Compound & Symmetry & Case & experiment & Theory & Remark & Result \\
\hline
Cr$_{2}$Nb$_{2}$C$_{3}$Sn & P6$_{3}$/mmc & - & - & DFT (PBE) & - & largest spin moment on one atom 1.770 μB \\
GeSi2O6 & C222 & +1% uniaxial strain along [001] & - & PBE0 & - & calculated band gap 7.4 eV \\
K$_{2}$TaNbO$_{6}$ & Fm$\bar{3}$m & - & - & DFT-LDA & without LO-TO splitting & top optical phonon 928 cm-1 \\
Ni$_{4}$Si$_{3}$Ge & Pm & -2.25% biaxial strain parallel to (010), zero out-of-plane strain & - & GFN1-xTB (tight binding) & doubtful: it relaxed to a cell whose proportions differ from the given one's by over 8% & energy relative to the unstrained cell 9.574 meV/atom; mean in-plane stress, positive in tension -5.276 GPa \\
CdCuAl$_{2}$ & P$\bar{3}$m1 & - & - & PET-MAD-S 1.6 (machine-learned potential) & - & volume 19 Å³/atom \\
Pb$_{2}$ScTaO$_{6}$ & P4/mmm & - & - & DFT (PBE) & doubtful & hole mass (harmonic mean over directions) 0.514 m_e \\
V$_{3}$Se$_{4}$ & C2/m & under biaxial strain of +2% in the (001) plane & - & r2SCAN meta-GGA & - & density of states within about 0.2 eV of the Fermi level 0.748 states/eV per atom; spin polarisation near the Fermi level 23.69 %; largest spin moment on one atom 1.914 μB \\
2H-SnS$_{2}$ & - & uniaxial strain ∥ [1$\bar{1}$00]: +2% & - & PBE+D3(BJ) & - & lowest optical phonon at the zone centre (negative if imaginary) 190.0 cm⁻¹ \\
Zr$_{2}$P & P$\bar{6}$2m & - & - & RPBE & - & calculated band gap 0.0 eV \\
Ga$_{2}$AlN$_{3}$ & P3m1 & +1.5% biaxial strain parallel to (0001), zero out-of-plane strain & Ga2AlN3 (alloy, P63mc): band gap 4.09 eV (film, photoluminescence peak) & DFT (PBEsol) & - & calculated band gap 2.2 eV \\
InGaSeTe & P$\bar{6}$m2 & +1% biaxial strain parallel to (0001), zero out-of-plane strain & - & PBE+D3(BJ) & - & energy relative to the unstrained cell 1.258 meV/atom; mean in-plane stress, positive in tension 0.808 GPa \\
NiAs-type CrAs & - & - & CrAs (zincblende, F-43m): saturation moment per atom 1.5 μB (film, 300 K, epitaxial on GaAs(001), field in plane, SQUID magnetometry) & rSCAN & - & net moment 1.4 μB/atom \\
CuPt-ordered In$_{2}$AsSb & - & - & - & PET-OMAD-S (machine-learned potential) & - & volume 31 Å³/atom \\
GaB4N5 & R3m & - & - & PET-MAD-S 1.6 (machine-learned potential) & - & bulk modulus 306 GPa \\
SnSi$_{3}$Ge$_{4}$ & P$\bar{4}$3m & - & - & HSE06 hybrid DFT & - & calculated smallest direct gap 0.816 eV \\
wurtzite BeSe & - & - & BeSe (zinc blende (B3), F-43m): bulk modulus 92.2 GPa (powder, 300 K) & PET-MAD-S 1.6 (machine-learned potential) & - & bulk modulus 77 GPa \\
Hf$_{2}$Si$_{2}$CGe$_{3}$ & Amm2 & - & - & DFT (PBEsol) & - & density of states within about 0.2 eV of the Fermi level 0.480 states/eV per atom \\
AgCuNiSn & Pmm2 & - & - & DFT (PBEsol) & - & energy of formation 0.0 eV/atom \\
CoNiSi4 & R-3m & +1% biaxial strain in the (10-10) plane & - & PET-MAD-S 1.6 (machine-learned potential) & - & energy relative to the unstrained cell 2.235 meV/atom; mean in-plane stress, positive in tension 2.750 GPa \\
Pb$_{2}$TeS & P$\bar{4}$m2 & - & - & DFT (PBEsol) & - & volume 40 Å³/atom \\
HfZr$_{2}$O$_{6}$ & P$\bar{3}$m1 & at a pressure of 4 GPa & - & GW (G0W0@PBE) & - & calculated band gap 4.9 eV \\
2H-WSe$_{2}$ & - & under biaxial strain of +2% in the (0001) plane & unstrained WSe2 (P63/mmc): volume 20.26 Å³/atom (diffraction) & MACE-MPA-0+D3(BJ) (machine-learned potential) & - & volume 21 Å³/atom \\
AgBr & - & 2D sheet, cell parameters taken from AgI & - & DFT (PBE) & - & ionization energy 6.4 eV \\
NbSSe & - & sheet, +3% biaxial strain in its plane & - & GFN1-xTB (tight binding) & - & lowest optical phonon at the zone centre (negative if imaginary) 128.8 cm⁻¹ \\
NaFeAs & P4/nmm & uniaxial strain ∥ [001]: +2% & - & revPBE & doubtful & density of states within about 0.2 eV of the Fermi level 0.520 states/eV per atom \\
InSbPAs & Pmm2 & on the lattice of InGaPAs & - & DFT (PBE) & - & mean distance to the nearest neighbour 2.488 Å; mean distance from the Sb site to its 4 nearest neighbours 2.572 Å \\
rhombohedral BiAlO3 & R3c & +3.6% shear strain between [0001] and [1-100] & - & DFT (PBE) & - & mean distance to the nearest neighbour 1.975 Å; shortest distance from O to its first shell of neighbours 1.888 Å; longest distance from O to its first shell of neighbours 2.058 Å \\
Cs2AgInCl6 double perovskite & Fm-3m & +2% uniaxial strain along [111], other dimensions held & unstrained Cs2AgInCl6 (Fm-3m): highest zone-centre phonon 298 cm⁻¹ (powder, Raman spectroscopy) & DFT (PBEsol) & without LO-TO splitting & top optical phonon 267 cm-1 \\
KNbO3 & P4mm & -1.6% biaxial strain in the (001) plane & - & RPBE & - & calculated smallest direct gap 2.568 eV \\
CoNiZnF6 & P42nm & - & - & PBE+U & - & volume 12 Å³/atom \\
MnP-type FeP & Pnma & under biaxial strain of +3% in the (001) plane & unstrained FeP (Pnma): ordered moment 0.37 μB (for Fe, 4.2 K, Fe II site) & DFT (PBEsol) & - & largest spin moment on one atom 0.645 μB; energy relative to the unstrained cell 24.43 meV/atom; mean in-plane stress, positive in tension 11.30 GPa \\
Ca$_{2}$TiSnO$_{6}$ & P4mm & cell parameters taken from Pb$_{2}$TiSnO$_{6}$ & - & WC & doubtful & mean electron mass 0.72 m_e \\